Formula & Space group & Functional & Shear elastic modulus [GPa] & Modulus of elasticity [GPa] & Poisson coefficient & Crystallographic density D$_{x}$ [g/cm³] & Hydrostatic bulk modulus [GPa] & Universal elastic anisotropy (A$_{U}$) & observed \\
\hline
C2 Nb2 V1 & #12 & DFT-r2SCAN & 139 & 347 & 0.25 & 7.09 & 234 & 0.38 & - \\
Mn1 Rh2 Sc1 & #123 & DFT-r2SCAN & 74.9 & 194 & 0.30 & 8.36 & 159 & 0.03 & - \\
Sn3 Sr2 Zn6 & #189 & DFT-r2SCAN & 27.9 & 70.8 & 0.27 & 6.07 & 50.5 & 0.83 & - \\
Fe4 Rh1 Ta1 & #216 & DFT-r2SCAN & 87.9 & 229 & 0.30 & 10.9 & 193 & 0.17 & - \\
Al4 O9 Sr3 & #2 & DFT-r2SCAN & 38.0 & 100 & 0.32 & 3.72 & 89.8 & 0.95 & - \\
SrRh2GaGe & P4/nmm & DFT-r2SCAN & 44.1 & 117 & 0.33 & 7.74 & 115 & 0.17 & - \\
In6 La1 Ni1 & #123 & DFT-r2SCAN & 29.0 & 75.7 & 0.31 & 7.58 & 65.3 & 0.27 & - \\
Cu3Nb2O8 & P-1 & DFT-r2SCAN & 29.6 & 76.4 & 0.29 & 4.88 & 34.8 & 5.9 & - \\
La2 Mn1 Pt3 Si4 & #115 & DFT-r2SCAN & 64.5 & 167 & 0.29 & 9.33 & 133 & 0.32 & - \\
Au2 Ba1 Zn2 & #129 & DFT-r2SCAN & 15.6 & 43.5 & 0.39 & 9.69 & 65.2 & 2.1 & - \\
C$_{16}$H$_{24}$Mn$_{2}$N$_{2}$O$_{10}$ & #2 & r²SCAN+rVV10 & 12.2 & 31.5 & 0.29 & 1.80 & 21.7 & 3.0 & - \\
N2 P1 S1 Ti4 & #187 & DFT-r2SCAN & 135 & 331 & 0.22 & 4.83 & 200 & 0.14 & - \\
Ba1 F5 Pd1 & #2 & DFT-r2SCAN & 17.5 & 46.3 & 0.32 & 5.42 & 43.2 & 2.1 & - \\
B2 Ba2 O6 Sr1 & #166 & DFT-r2SCAN & 31.5 & 83.9 & 0.33 & 4.83 & 75.0 & 0.62 & - \\
Fe1 Mn1 Zn2 & #139 & DFT-r2SCAN & 62.7 & 159 & 0.27 & 7.66 & 115 & 1.6 & - \\
Ga2 O5 Zn2 & #160 & DFT-r2SCAN & 53.0 & 145 & 0.37 & 5.94 & 184 & 0.69 & - \\
Ag1 Al2 Te4 & #111 & r²SCAN+rVV10 & 12.1 & 32.4 & 0.35 & 5.12 & 34.6 & 0.69 & - \\
AgCuF6 & P312 & DFT-r2SCAN & 37.6 & 96.5 & 0.29 & 5.00 & 73.5 & 1.2 & - \\
B2 Ba1 Mo1 O6 & #2 & r²SCAN+U & 36.5 & 98.0 & 0.34 & 4.58 & 87.3 & 4.3 & - \\
P3 Rh1 Si3 & #4 & DFT-r2SCAN & 91.9 & 224 & 0.22 & 4.00 & 132 & 0.31 & - \\
tetragonal CsPb$_{2}$Cl$_{5}$ & - & r²SCAN+rVV10 & 12.3 & 30.8 & 0.25 & 5.08 & 18.2 & 0.85 & bulk modulus = 13.1 GPa (tetragonal layered, single crystal, 300 K, high-pressure single-crystal X-ray diffraction) \\
antifluorite K$_{2}$PdCl$_{6}$ & - & DFT-r2SCAN & 9.4 & 24.0 & 0.27 & 2.84 & 17.7 & 0.26 & - \\
Na2Cu2TeO6 & C2/m & DFT-r2SCAN & 46.6 & 116 & 0.25 & 4.88 & 68.9 & 1.2 & - \\
La1 O3 Y1 & #73 & DFT-r2SCAN & 52.2 & 139 & 0.33 & 5.51 & 133 & 0.15 & - \\
SrMgAgGe2 & I-4m2 & DFT-r2SCAN & 40.8 & 99.6 & 0.22 & 5.48 & 59.3 & 0.15 & - \\
SnGeTe2 & R3m & r²SCAN+rVV10 & 15.4 & 38.8 & 0.26 & 5.94 & 24.5 & 0.89 & - \\
3R-NbS2 & R3m & r²SCAN+rVV10 & 30.7 & 76.7 & 0.25 & 4.40 & 37.4 & 5.7 & density = 4.4 g/cm³ (rhombohedral, 298 K), bulk modulus = 57 GPa (3-layer polytype, powder X-ray diffraction in a diamond anvil cell to 14 GPa) \\
Hf1 N1 Zr2 & #71 & DFT-r2SCAN & 60.5 & 160 & 0.32 & 8.59 & 146 & 3.6 & - \\
Ag3 Cu1 Zn4 & #123 & DFT-r2SCAN & 29.6 & 81.8 & 0.38 & 9.13 & 112 & 8.7 & - \\
NiGa(BO3)2 & P-1 & r²SCAN+U & 104 & 261 & 0.26 & 4.81 & 173 & 0.52 & - \\
La8YMg2 & C2/m & DFT-r2SCAN & 13.0 & 33.6 & 0.29 & 5.27 & 26.5 & 5.2 & - \\
C1 Cr3 N1 & #63 & DFT-r2SCAN & 113 & 280 & 0.24 & 6.35 & 179 & 0.49 & - \\